Calculated properties

ordered Bi₂S₁.₅Te₁.₅, I_{S} (3-fold site) in a sheet, substituted fraction x = 1/6 by DFT (PBEsol) (remark: doubtful) => work function 4.57 eV
Mn₂AlB₂ MAB phase, (100) slab, film 5.7 angstroms in thickness by DFT (PBEsol) => work function 4.29 eV
orthorhombic Ag₃Sn, (100) slab, film 7.3 angstroms in thickness by DFT (PBE) => work function 4.36 eV
Mo2 Te8 Ti1 V1 (Pm, No. 6), two-dimensional (2D) nanosheet, number of layers: 1 by DFT-LDA (remark: doubtful) => work function 5.03 eV
Si4 Ta1 Ti1, thin (110)-oriented layer, ~8 Å thick, indexed on the ordered crystal's axes, outermost Si replaced by Ge by DFT (PBEsol) => work function 4.26 eV
VGeSi (F222), (110) surface, 4.1 Å film by DFT (PBE) => work function 4.15 eV
Hf1 Te2 (P-3m1, No. 164), two-dimensional (2D) nanosheet, 3 layers thick by DFT-LDA => work function 5.04 eV
beta-AuSe (C2/m, No. 12), (010) slab, film 5.6 angstroms in thickness by DFT (PBEsol) => work function 4.82 eV
WNb (Cmmm), (100) surface, 11.2 Å film by WC => work function 3.95 eV
Mo2 W1 (P-3m1, No. 164), (10-10) slab, film 11.5 angstroms in thickness by r2SCAN meta-GGA => work function 4.05 eV
Al5 Mo1 (P6₃22, No. 182), (10-10) slab, film 4.3 angstroms in thickness by DFT (PBEsol) => work function 4.46 eV
TaW2 (Fmmm), (001) surface, 6.8 Å film by optB86b-vdW => work function 5.06 eV
Ni2B (I4/mcm), (100) surface, 5.0 Å film by DFT (PBE) => work function 4.35 eV
hcp Sr, (10-10) slab, film 3.6 angstroms in thickness by DFT (PBEsol) => work function 2.65 eV [expt.: Sr (Fm-3m): work function = 2.59 eV (experimental value quoted from Michaelson's 1977 compilation)]
C1 Ge1 (R-3m, No. 166), (11-20) slab, film 9.8 angstroms in thickness by r2SCAN meta-GGA => work function 4.63 eV
Co1 Fe1 Te2 (Imm2, No. 44), (100) slab, film 3.9 angstroms in thickness by RPBE (remark: doubtful) => work function 4.06 eV
Bi2 S3, P_{S} (3-fold site) in a sheet, 8.33% P doping by PBE+D3(BJ) (remark: doubtful) => work function 6.20 eV
Nb1 P1 (I4₁md, No. 109), (110) slab, film 3.5 angstroms in thickness by DFT (PBE) => work function 4.30 eV
Sb2 Sn1 Zn1 (P-4m2, No. 115), (001) slab, film 14.1 angstroms in thickness by DFT (PBEsol) => work function 4.60 eV
C3 Ge1 Si4 (Cm, No. 8), (010) slab, film 4.8 angstroms in thickness by DFT (PBEsol) (remark: doubtful) => work function 5.12 eV
C (R-3m, No. 166), two-dimensional (2D) nanosheet, 3 layers thick by DFT-LDA => work function 4.64 eV [expt.: C (graphene): work function = 4.56 eV (monolayer, one layer, transferred onto Al2O3/Al foil, KPFM)]
Au1 Mg3, thin (0001)-oriented layer, approx. thickness 8 Å, Al instead of the outermost Mg by DFT (PBE) => work function 4.16 eV
Si1 Ti1, thin (010)-oriented layer, thickness ≈ 8 Å by DFT (PBE) => work function 3.55 eV
Hf1 S1 Te1, two-dimensional (2D) nanosheet by DFT (PBE) (remark: doubtful) => work function 4.69 eV
Mo1 Ti1, thin (010)-oriented layer, around 9 Å thick, {110} surface in the parent cubic setting, substitutional Cu on the outermost Ti sites by DFT-LDA => work function 4.56 eV
trigonal Te, (10-11) slab, film 5.3 angstroms in thickness by HSE06+D3(BJ) => work function 4.80 eV [expt.: Te (A8, P3121): work function = 4.73 eV (thermionic)]
rock-salt TiN, (110) slab, film 7.5 angstroms in thickness by DFT (PBE) => work function 3.08 eV [expt.: TiN (Fm-3m): work function = 4.6 eV]
Mn1 Nb2 Si6 (C222, No. 21), (001) slab, film 19.6 angstroms in thickness by DFT (PBE) => work function 3.83 eV
ordered W₀.₈Mo₀.₂ (Fmmm, No. 69), (010) slab, film 9.0 angstroms in thickness by DFT (PBE) => work function 4.80 eV
Al1 Mn2 Zn1 (P4/mmm, No. 123), (110) slab, film 7.7 angstroms in thickness by DFT (PBEsol) => work function 4.42 eV
Au3 Cu1 Sn4 (C2/m, No. 12), (100) slab, film 10.8 angstroms in thickness by revPBE+D3(BJ) => work function 4.46 eV
O4 Ru1 W1 (Cmmm, No. 65), (010) slab, film 10.3 angstroms in thickness by DFT (PBEsol) => work function 5.25 eV